First-principles data

Compound  Symmetry  Case  Functional  Remark  Result  experimental value
SrCr2As2  I4/mmm  neutral Cr-on-As antisite, 25-atom cell, from the pure elements  PET-OMat-S (machine-learned potential)  not the ground state  E<sub>form</sub> 2.77 eV  -
Fe<sub>2</sub>Co<sub>5</sub>Pt  R3m, rhombohedral  Al<sub>Co</sub> (next to 6 Co and 6 Fe), 5% Al  GGA-PBEsol  -  density of states within about 0.4 eV of the Fermi energy 1.178 states/eV per atom; DOS spin polarization near E<sub>F</sub> -48.66 %; total magnetic moment per cell 50.99 Bohr magnetons; highest spin moment of any atom 2.391 Bohr magnetons  -
wurtzite lithium iodide  -  -  optB88-vdW  -  computed E<sub>gap</sub> 4.58 eV  LiI (P63mc): optical gap 6.12 eV (film, exciton spectrum)
BaSrSbI  R3m  (11-20) surface, 9.8 Å film  GGA-PBEsol  -  surface energy σ 0.53 J m⁻²  -
Ta<sub>4</sub>N<sub>5</sub>  I4/m, tetragonal  C<sub>N</sub> (4-fold site), 1 in 20  GGA-PBEsol  -  density of states within about 0.4 eV of the Fermi energy 0.192 states/eV per atom  -
TiMoSi<sub>4</sub>  C2/m, monoclinic  (100) slab, 13.5 Å film  HSE  -  electron work function 4.51 eV  -
AuCu<sub>5</sub>Ga<sub>2</sub>  I4/mmm, tetragonal  Fe<sub>Cu</sub> (next to 8 Cu and 4 Ga), 1 in 20  GGA-PBEsol  -  density of states within about 0.4 eV of the Fermi energy 0.361 states/eV per atom; DOS spin polarization near E<sub>F</sub> -15.11 %; total magnetic moment per cell 2.431 Bohr magnetons; highest spin moment of any atom 2.393 Bohr magnetons  -
BaCa<sub>2</sub>P<sub>2</sub>  P-3m1, trigonal  (10-11) slab, 14.5 Å film  HSE  -  surface energy σ 0.48 J m⁻²  -
Mg<sub>2</sub>Ir<sub>3</sub>Zn<sub>3</sub>  Amm2, orthorhombic  (010) slab, 17.8 Å film  LDA  -  computed E<sub>gap</sub> 0.00 eV  -
HfZrS<sub>2</sub>Se<sub>2</sub>  P2<sub>1</sub>/m, monoclinic  nanosheet, 4 layers  HSE06+D3  -  cleaving energy 0.26 J m⁻²  -
BaRh<sub>2</sub>SnAs  I4mm, tetragonal  P<sub>As</sub>, 1 in 5  r2SCAN+SOC  -  density of states within about 0.4 eV of the Fermi energy 0.461 states/eV per atom  -
HfZrBiSb  P-3m1, trigonal  (11-20) slab, 10.3 Å film  LDA  -  electron work function 4.03 eV  -
Lu<sub>4</sub>Ru<sub>7</sub>Ge<sub>6</sub>  Im-3m, cubic  neutral Ru<sub>Lu</sub>, 34-atom cell  HSE  -  density of states within about 0.4 eV of the Fermi energy 0.420 states/eV per atom  -
Nb<sub>4</sub>V<sub>2</sub>Mo<sub>3</sub>  P-3m1, trigonal  (10-10) slab, 7.8 Å film  r2SCAN+SOC  -  density of states within about 0.2 eV of the Fermi energy 1.065 states/eV per atom  -
SrCuO<sub>6</sub>I  P312, trigonal  (11-20) slab, 10.3 Å film  HISS  -  electron affinity 5.29 eV  -
LiTl<sub>2</sub>TiCl<sub>6</sub>  P-3m1, trigonal  -  r²SCAN  -  highest spin moment of any atom 0.852 Bohr magnetons  -
CaCu2GeSe4  I-42m  -  WC  -  hole effective mass (harmonic mean over directions) 0.698 m_e  -
ordered HfTe<sub>0.75</sub>Se<sub>0.25</sub>  C2, monoclinic  -  PET-OMat-S (machine-learned potential)  -  shear modulus (VRH average) 56.98 GPa; modulus of elasticity (Hill average) 146.5 GPa; highest Gamma-point phonon wavenumber of the calculated cell 205.3 cm-1; ΔE<sub>mix</sub> vs. I41md HfSe and I41md HfTe 31.88 meV per atom; VRH Poisson's ratio 0.285; longitudinal wave velocity of the polycrystalline aggregate 4.195 km s⁻¹  -
CaZnAs  C2/m, monoclinic  (010) slab, 12.6 Å film  r²SCAN  -  surface energy σ 0.70 J m⁻²  -
Ca<sub>4</sub>YSe<sub>5</sub>  I4/m, tetragonal  Cl<sub>Se</sub> (next to 4 Ca and 2 Y), 1 in 15  r²SCAN  -  density of states within about 0.4 eV of the Fermi energy 0.281 states/eV per atom  -
U<sub>2</sub>Co<sub>2</sub>Sn  P4/mbm, tetragonal  -  r²SCAN  doubtful  magnetization M 0.51 μB per atom  -
Hf6ZnSn2  P-62m  (10-10) surface, 6.6 Å film  r2SCAN+SOC  -  electron work function 4.00 eV  -
Fe<sub>3</sub>Co<sub>4</sub>Al  P4/mmm, tetragonal  Cd<sub>Al</sub>, 1 in 4  r²SCAN  -  density of states within about 0.4 eV of the Fermi energy 0.280 states/eV per atom; total magnetic moment per cell 58.97 Bohr magnetons; highest spin moment of any atom 3.054 Bohr magnetons  -
PdAu<sub>3</sub>Al  C2/m, monoclinic  neutral Au<sub>i</sub>, 30-atom cell, from the pure elements  HSE  doubtful: it includes the strain energy of another functional's geometry  E<sub>form</sub> 2.47 eV  -
Ca<sub>5</sub>Ag<sub>2</sub>Al  Fmmm, orthorhombic  Si<sub>Al</sub>, 1 in 4  r²SCAN  -  density of states within about 0.4 eV of the Fermi energy 0.630 states/eV per atom  -
VNi<sub>2</sub>Ga  P4/mmm, tetragonal  (110) slab, 7.4 Å film  PET-OMat-S (machine-learned potential)  -  surface energy σ 1.86 J m⁻²  -
TiCoAl  I4mm  (100) surface, 8.5 Å film  BEEF-vdW  -  density of states within about 0.2 eV of the Fermi energy 0.973 states/eV per atom  -
MgCu2In  P63/mmc  (10-10) surface, 11.3 Å film  LDA  doubtful  density of states within about 0.2 eV of the Fermi energy 0.379 states/eV per atom  -
TaTi3C4  Cmmm  neutral C vacancy (next to 1 Ta and 5 Ti), 48-atom cell, from the pure elements  r²SCAN  doubtful  E<sub>form</sub> 0.98 eV  -
MgAlGaGeN4  Ima2  -  LC-ωPBE  -  optical transition energy (median) 15.14 eV  -
ZrTa3Nb4  P4/mmm  -  r2SCAN+D3(BJ)-ATM+SOC  -  density of states within about 0.4 eV of the Fermi energy 1.428 states/eV per atom  -
Mg<sub>2</sub>AlGa<sub>3</sub>Te<sub>8</sub>  C2, monoclinic  -  TASK  -  computed E<sub>gap</sub> 2.39 eV  -